Calculations on CoAu₂Al₂ (space group I4/mmm) with GGA-PBEsol yield a density of electronic states g(E) within roughly 0.2 eV on either side of the Fermi level of 0.937 states/eV per atom, a near-E_F spin polarization of -60.85 % and a maximum atom-resolved spin moment of 1.757 Bohr magnetons.
In the lab, C24H56BiI9N4 (P-1) shows an optical gap of 1.58 eV (absorption onset). Calculations on C₂₄H₅₆BiI₉N₄ (space group P-1) with HSE yield a computed smallest valence-to-conduction band gap at the same k-point of 2.803 eV.
Calculations on PtS2F2 (space group C2/m) (at 4.5 GPa) with optB88-vdW yield a density of electronic states g(E) within roughly 0.2 eV on either side of the Fermi level of 0.471 states/eV per atom.
Calculations on Mn₃CoRuGe₃ (space group P6₃22) with PBEsol+DMFT yield a computed energy gap of 0.00 eV.
Calculations on TaCo (space group P4/mmm) with OFR2 yield a volume of 13.7 A^3/atom.
Calculations on PtAlIn (space group P4/nmm) (+2.25% [100] uniaxial strain) with HSE (remark: doubtful) yield an E_strain of 1.611 meV per atom.
With r²SCAN, we obtain for KIn₃Sb₂Te₂ (space group P-4m2) (remark: without LO-TO splitting) an ω_max(Γ) of 183 cm⁻¹.
With PBEsol+DMFT, we obtain for Cr₃Au₅ (space group Cmmm) (remark: not the ground state) a largest persistent d-electron local moment in the paramagnet of 4.428 Bohr magnetons and a largest instantaneous d-shell magnetic moment of 4.498 Bohr magnetons.
With DD-r2SCANH, we obtain for CsBiSSe (space group R3m) (+1.6% biaxial strain parallel to (0001)) a computed energy gap of 1.86 eV.
With OFR2, we obtain for Ta₆Mo (space group I4/mmm) a computed energy gap of 0.00 eV.
With GGA-PBEsol, we obtain for V₂Ir (space group I4/mmm) a lowest zone-center optical phonon frequency (negative if imaginary) of 184.8 cm⁻¹.
Calculations on Cd₃ZnTe₂Se₂ (space group Fmm2) (P1-ordered, unlike-pair fraction 67%) with GGA-PBEsol yield a volume of 29.5 A^3/atom.
With HSE, we obtain for CaGa2Se2Te2 (space group Cccm) (+2.4% biaxial strain in the (001) plane) a computed energy gap of 1.76 eV.
Calculations on Ti5Cu3Ru2 (space group P3m1) with HSE yield a density of electronic states g(E) within roughly 0.2 eV on either side of the Fermi level of 0.686 states/eV per atom.
With PET-OMat-S+D3(BJ) (machine-learned potential), we obtain for C₃H₁₂AlN (space group R3m) (+1.2% biaxial strain parallel to (11-20)) an E_strain of 0.089 meV per atom and an average in-plane stress (tensile positive) of 0.192 GPa.
With HSE06+D3, we obtain for PSF₃ (space group Pmn2₁) (at 2 GPa) a volume of 16.7 A^3/atom.
Calculations on HfMoS₂Te₂ (space group P-6m2) with BEEF-vdW yield an elastic constant C44 of 3.69 GPa and a VRH Poisson's ratio of 0.238.
With AM05, we obtain for Ti₂MoGe₂ (space group P4/mbm) a volume of 15.3 A^3/atom.
Calculations on ZnGa₂O₄ spinel (+1.6% [001] uniaxial strain) with HSE yield a computed energy gap of 4.29 eV.
Calculations on HfWCSi (space group R3m) with SOGGA11 yield a volume of 14.7 A^3/atom.
With r2SCAN+D3(BJ), we obtain for VMoNbS6 (space group Cm) (remark: doubtful: it includes the strain energy of another functional's geometry) a ΔH_f of -1.13 eV per atom.
With DFT-LDA, we obtain for Ta2MoOs (space group Fm-3m) (+1.5% biaxial strain in the (111) plane) a density of electronic states g(E) within roughly 0.2 eV on either side of the Fermi level of 0.285 states/eV per atom and a ⟨v_F⟩ of 4.681 10⁵ m/s.
With MACE-MPA-0 (machine-learned potential), we obtain for NiSi₂P₃ (space group Cc) a polycrystalline shear modulus in the Voigt-Reuss-Hill approximation of 37.15 GPa, a VRH Young's modulus of 98.98 GPa, a highest Γ-point phonon frequency of the simulation cell of 384.0 cm⁻¹, a total energy with respect to the Imm2-ordered phase of 0.218 meV per atom, a VRH Poisson's ratio of 0.332 and a longitudinal sound velocity v_l (polycrystalline) of 6.647 km s⁻¹.
Calculations on MgCdAgInS₄ (space group Cm) with WC yield a volume of 23.7 A^3/atom.
With r²SCAN, we obtain for Mg₆GeO₈ (space group Fm-3m) (-1.6% biaxial strain parallel to (001)) a volume of 9.6 A^3/atom.
Calculations on Ba₂PtNi₃ (space group R-3m) with BEEF-vdW yield a density of electronic states g(E) within roughly 0.2 eV on either side of the Fermi level of 0.456 states/eV per atom.
With SG4, we obtain for Pt5CdSi (space group P4/mmm) a ΔH_f of -0.42 eV per atom.
Experimentally, Fe3Sn (D0_19, P63/mmc) has an ordered moment of 2.27 μB (for Fe, 77 K). Calculations on Fe3Sn (space group Pm-3n) with GGA-PBEsol yield a density of electronic states g(E) within roughly 0.2 eV on either side of the Fermi level of 0.751 states/eV per atom, a near-E_F spin polarization of -27.49 % and a maximum atom-resolved spin moment of 2.418 Bohr magnetons.
Calculations on Ba₂Cu₂Cd₂Te₅ (space group P1) (at 1 GPa) with HSE yield a volume of 31.2 A^3/atom.
With PBEsol+SOC, we obtain for Pu2InSi (space group P4/mmm) (remark: not the ground state) a density of electronic states g(E) within roughly 0.4 eV on either side of the Fermi level of 2.139 states/eV per atom, a maximum atom-resolved spin moment of 4.907 Bohr magnetons and a maximum absolute m_orb over all atomic sites of 1.999 Bohr magnetons.
With MACE-MPA-0+D3(BJ) (machine-learned potential), we obtain for Ag₂SrCaMg₂Si₂N₆ (space group C2) a polycrystalline shear modulus in the Voigt-Reuss-Hill approximation of 68.30 GPa, a VRH Young's modulus of 172.5 GPa, a VRH Poisson's ratio of 0.263, a longitudinal sound velocity v_l (polycrystalline) of 6.521 km s⁻¹, a transverse sound velocity v_t of the polycrystalline aggregate of 3.697 km s⁻¹ and a Debye temperature from elastic constants of 525.5 K.
With DFT-LDA, we obtain for CeAu₂Ga₂ (space group I4/mmm) a volume of 19.3 A^3/atom.